Computed values

rhombohedral InBNAs (R3m) | r²SCAN (remark: doubtful: it includes the strain energy of another functional's geometry) | formation energy: -0.20 eV/atom
orthorhombic ordered NiGe$_{0.5}$Si$_{0.5}$ (Pmn2$_1$) | GGA-PBE | longest distance from Ge to its first shell of neighbours: 2.774 Å
trigonal RhCo$_6$Ni$_5$ (P3m1) | PET-OMat-S (machine-learned potential) | bulk modulus: 192 GPa
tetragonal ordered Si$_{0.5}$Ge$_{0.25}$Sn$_{0.25}$ (P$\bar{4}$m2), -1.2% biaxial strain in the (001) plane | PET-OMat-S (machine-learned potential) (remark: without LO-TO splitting) | highest zone-center phonon frequency: 369 cm-1
Ruddlesden–Popper Li$_2$SrNb$_2$O$_7$ (Cmcm), +1.5% biaxial strain in the (001) plane | PET-OMat-S (machine-learned potential) | volume: 12.5 Å³/atom; vs experiment: unstrained Li2SrNb2O7 (Cmcm): volume 11.74 Å³/atom (diffraction)
TaNbCr4 (F-43m), +1% biaxial strain in the (001) plane | SevenNet-l3i5 (machine-learned potential) | energy relative to the unstrained cell: 1.882 meV/atom | mean in-plane stress, positive in tension: 2.142 GPa
Ga3N2As (Imm2), +6.75% shear strain between [100] and [010] | r2SCAN+D3(BJ) | computed band gap: 0.00 eV
alpha-W2C (P-3m1), -1.6% biaxial strain in the (0001) plane | GGA-PBEsol | lattice constant a: 2.983 Å | lattice constant c: 4.721 Å | density: 17.33 g/cm³ | mean distance to the nearest neighbour: 2.107 Å | shortest distance from W to its first shell of neighbours: 2.107 Å | longest distance from W to its first shell of neighbours: 2.107 Å; vs experiment: unstrained W2C (Mo2C type, P-3m1): density 17.34 g/cm³ (x-ray); unstrained W2C (anti-CdI2 type, P-3m1): a = 3, c = 4.73 Å
Ta2GeSn (P3m1) | GGA-PBEsol | lowest optical phonon at the zone centre (negative if imaginary): 108.7 cm⁻¹
rhombohedral LiWO$_2$ (R$\bar{3}$m) | GGA-PBEsol | density of states within about 0.2 eV of the Fermi level: 0.214 states/eV per atom | mean Fermi velocity: 7.489 10⁵ m/s
monoclinic SnSi$_5$Ge$_6$ (Pm) | HSE | computed band gap: 0.91 eV
Ag2CoSnO4 (C2/m), spins alternating (110) planes | DFT-LDA | largest spin moment on one atom: 2.498 μB
ScTaAl2As2 (F222) | GGA-PBEsol | density: 7.133 g/cm³ | mean distance to the nearest neighbour: 2.682 Å | lattice constant a: 5.044 Å | lattice constant b: 8.752 Å | lattice constant c: 9.064 Å | mean distance from the Al site to its 10 nearest neighbours: 2.823 Å
beta-Y$_2$Si$_2$O$_7$, +1.6% uniaxial strain along [001] | GW (G0W0@PBE) | computed smallest direct gap: 6.915 eV
Ti2MnRh (P4/mmm) | RPBE | volume: 14.3 Å³/atom
cubic MnCrTi$_2$ (Fm$\bar{3}$m) | DFT-LDA | volume: 12.6 Å³/atom
austenite (Fe) | LAK (remark: not the ground state; doubtful) | volume: 12.9 Å³/atom; vs experiment: volume 11.89 Å³/atom (diffraction)
tetragonal Pt$_5$Co$_4$Pd (P4/m) | MACE-MPA-0 (machine-learned potential) | lowest optical phonon at the zone centre (negative if imaginary): 18.06 cm⁻¹
rhombohedral LiScF$_4$ (R$\bar{3}$m) | GGA-PBEsol | formation energy: -3.53 eV/atom
tetragonal TaMoRu3Co3 (P4mm) | MACE-MPA-0 (machine-learned potential) | volume: 13.4 Å³/atom
cubic K$_2$SnCl$_6$ (Fm$\bar{3}$m), +2.4% uniaxial strain along [110] | GGA-PBE (remark: doubtful) | hole mass (harmonic mean over directions): 1.168 m_e
monoclinic ordered Ge$_{0.5}$Si$_{0.5}$O$_2$ (P2$_1$/c), +0.75% uniaxial strain along [001] | PET-OMAD-S (machine-learned potential) | volume: 8.6 Å³/atom
MoSSe, sheet | vdW-DF-C09 (remark: doubtful) | electron affinity: 4.02 eV
low quartz (SiO$_2$) | PBE+D2 | volume: 12.5 Å³/atom; vs experiment: volume 12.55 Å³/atom (diffraction)
ordered SnS$_{0.5}$Se$_{1.5}$, two-dimensional (2D) nanosheet, on the lattice of Mo2SSe3 | r²SCAN | work function: 5.54 eV
trigonal ordered Mg$_{0.25}$Cd$_{0.5}$Zn$_{0.25}$Te (P3m1) | PET-OMat-S+D3(BJ) (machine-learned potential) | lowest optical phonon at the zone centre (negative if imaginary): 22.24 cm⁻¹
monoclinic ordered Sn$_{0.25}$Ge$_{0.5}$Si$_{0.25}$O$_2$ (C2), -3% biaxial strain in the (100) plane | GGA-PBEsol | energy relative to the unstrained cell: 4.061 meV/atom | mean in-plane stress, positive in tension: -1.157 GPa
AgCuTa2O6 (R32), -0.5% uniaxial strain along [0001] | GGA-PBEsol | energy relative to the unstrained cell: 0.166 meV/atom | uniaxial stress, positive in tension: -0.807 GPa
trigonal LaAgOS (P3m1) | DFT-LDA | volume: 20.8 Å³/atom; vs experiment: LaAgOS (P4/nmm): volume 18.53 Å³/atom (diffraction)
trigonal Sc$_2$AlN$_3$ (P$\bar{3}$m1) | PET-MAD-S 1.6 (machine-learned potential) | shear modulus (Hill average): 163.8 GPa | Young's modulus (Hill average): 391.5 GPa | elastic constant C11: 445.0 GPa | elastic constant C12: 111.8 GPa | elastic constant C13: 82.41 GPa | elastic constant C33: 483.9 GPa
trigonal AlPN$_2$ (P3m1), on the lattice of AlBN2 | PBE+D3(BJ) (remark: doubtful) | density of states within about 0.4 eV of the Fermi level: 0.200 states/eV per atom
orthorhombic WO$_3$ (Cmcm) | GGA-PBEsol (remark: doubtful) | hole mass (harmonic mean over directions): 1.665 m_e